According to HSE06 hybrid DFT, RbYRuH6 (space group F-43m) has an average volume per atom of 11.5 Å³/atom.
At the PET-MAD-S 1.6 (machine-learned potential) level, HfZrCSi (space group Pmn21) shows an average volume per atom of 16.6 Å³/atom.
At the HSE06 hybrid DFT level, Cd4SSe3 (space group R3m) (-2% biaxial strain in the (0001) plane) shows a unit-cell edge length a of 4.211 Å, a lattice parameter c of 42.87 Å, a density ρ of 5.438 g/cm³, an average nearest-neighbour interatomic distance of 2.597 Å, a shortest bond length from Se to its first coordination sphere of 2.626 Å and a maximum first-shell Se–neighbour separation r_max of 2.654 Å.
At the DFT (PBEsol) level, In5GaAs2Sb4 (space group C2) (remark: without LO-TO splitting) shows a highest optical phonon frequency at Γ of 214 cm⁻¹.
According to GW (G0W0@r2SCAN), cubic BaSi2 (remark: doubtful) has a calculated lowest direct bandgap of 0.336 eV. Experimentally, BaSi2 (Pnma) has a smallest direct gap of 1.39 eV (film, 500 nm, 295 K, direct absorption edge from photocurrent spectrum).
According to r2SCAN+SOC, intermetallic WFe2Ni (space group P4/mmm) has a net magnetization of 0.52 μB/atom.
At the r2SCAN+D3(BJ) level, HfSnS3Te (space group P3m1) (in the TiSnS3Te lattice) shows a min. optical phonon freq. at Γ (imag. as negative) of 21.99 cm⁻¹.
At the DFT-LDA level, Hf4Ge4SeS3 (space group I4mm) shows an average volume per atom of 16.9 Å³/atom.
According to SevenNet-l3i5 (machine-learned potential), GaAl3As3Sb (space group Cm) (-1.5% isotropic strain within the (100) plane) has a min. optical phonon freq. at Γ (imag. as negative) of 58.80 cm⁻¹.
According to DFT (PBEsol), SrCaMgAsSb (space group Cmc21) (remark: doubtful: two programs disagree under PBEsol) has a direction-averaged hole mass m_h (harmonic mean) of 1.310 m_0.
At the Hartree-Fock+SOC level, Mg6TaNbN6 (magnesium tantalum niobium nitride) (space group Amm2) (remark: doubtful: it includes the strain energy of another functional's geometry) shows an enthalpy of mixing ΔH_mix from the Cmcm end members Mg3TaN3 and Mg3NbN3 of -0.004 meV atom⁻¹.
According to DFT (PBEsol), Zr3Ag3Cu2 (space group P-62m) has an elastic tensor component C33 of 120.1 GPa, an elastic tensor component C44 of 45.98 GPa, a Voigt-Reuss-Hill Poisson ratio ν_VRH of 0.377, a polycrystalline longitudinal sound velocity of 4.390 km/s, a S-wave velocity of the polycrystalline material of 1.948 km/s and a Debye temperature Θ_D from the average sound velocity of 251.3 K.
At the BEEF-vdW level, AgI3 (silver iodide) (space group R-3m) shows a calculated lowest direct bandgap of 0.185 eV.
According to PET-OMAD-S (machine-learned potential), WC-type RuB (remark: without LO-TO splitting) has a highest optical phonon frequency at Γ of 574 cm⁻¹.
At the vdW-DF-cx level, Pt2Te (platinum telluride) (space group P63/mmc) (uniaxial strain ε = +4.5% along [1-100]) shows a density of states within about 0.2 eV of the Fermi energy of 0.511 states/eV per atom.
According to r2SCAN+SOC, intermetallic YPd2Al3 (space group P6/mmm) (in the YCu2Al3 lattice) has a density of states within about 0.2 eV of the Fermi energy of 0.381 states/eV per atom.
At the HSEsol level, In3NPAs (space group P3m1) shows a calculated bandgap energy of 0.00 eV.
According to PET-OMat-S (machine-learned potential), D022 NbPd3 (space group I4/mmm) has a min. optical phonon freq. at Γ (imag. as negative) of 146.1 cm⁻¹.
According to r2SCAN meta-GGA, HgCdSTe (space group P3m1) has a min. optical phonon freq. at Γ (imag. as negative) of 24.38 cm⁻¹.
At the WC level, MgHgZn2S4 (magnesium mercury zinc sulfide) (space group I-42m) shows a formation enthalpy of -0.81 eV per atom.
According to DFT (PBEsol), cubic Fe3O4 (P = 10 GPa) (remark: doubtful: the run may have ended in a false, metastable or unconverged electronic or spin state) has a net magnetization of 0.86 μB/atom. Measurements on Fe3O4 (inverse spinel, Fd-3m) at ambient pressure find a saturation moment per atom of 0.586 μB (low temperature).
According to r2SCAN meta-GGA, MgBe2N2 (magnesium beryllium nitride) (space group P-3m1) has a compression modulus of 198 GPa.
At the r2SCAN meta-GGA level, Zr2SSe2Te (space group P3m1) (remark: doubtful: it includes the strain energy of another functional's geometry) shows a formation enthalpy of -1.50 eV per atom.
According to HSE06 hybrid DFT, SrP (strontium phosphide) (space group P-6m2) has a calculated bandgap energy of 1.20 eV.
According to DFT (PBEsol), Mg2Zn5S7 (space group R3m) has a min. optical phonon freq. at Γ (imag. as negative) of 32.67 cm⁻¹, an ε_∞ (isotropic average) of 5.451, a lattice thermal conductivity at room temperature, averaged over x, y and z of 15.69 W/mK, a phonon thermal conductivity κ_ph in the plane normal to c at room temperature of 18.51 W/mK, a lattice thermal conductivity κ_L along c at room temperature of 10.06 W/mK and an average κ_L at room temperature (isotopically pure) of 16.57 W/mK.
At the DFT (PBEsol) level, SrMg2As2 (space group P-3m1) (+1.5% uniaxial strain along [0001]) shows an average volume per atom of 24.8 Å³/atom.
According to PET-MAD-S 1.6 (machine-learned potential), KMgBi (space group P4/nmm) (at 2 GPa) has an average volume per atom of 30.9 Å³/atom.
According to DFT (PBEsol), Li2CdSnBr6 (lithium cadmium tin bromide) (space group R3) has an elastic tensor component C13 of 18.62 GPa, an elastic tensor component C33 of 38.11 GPa, an elastic tensor component C44 of 11.06 GPa, a Voigt-Reuss-Hill Poisson ratio ν_VRH of 0.329, a polycrystalline longitudinal sound velocity of 2.936 km/s and a S-wave velocity of the polycrystalline material of 1.481 km/s.
According to vdW-DF3-opt2, intermetallic PdIn (space group R-3m) has a density of states within about 0.2 eV of the Fermi energy of 0.405 states/eV per atom, an average v_F of 8.082 10⁵ m/s and an E − E(P213) of 133.2 meV atom⁻¹.
According to DFT-LDA, intermetallic Pd4InGaAl4 (space group C2/m) (P = 9 GPa) has a density of states within about 0.2 eV of the Fermi energy of 0.246 states/eV per atom.
At the MACE-MPA-0 (machine-learned potential) level, ZrMoCN (space group P-6) shows a formation enthalpy of -0.47 eV per atom.
According to r2SCAN+D3(BJ), Cs2SnF3Br (space group I4mm) has a calculated lowest direct bandgap of 4.086 eV.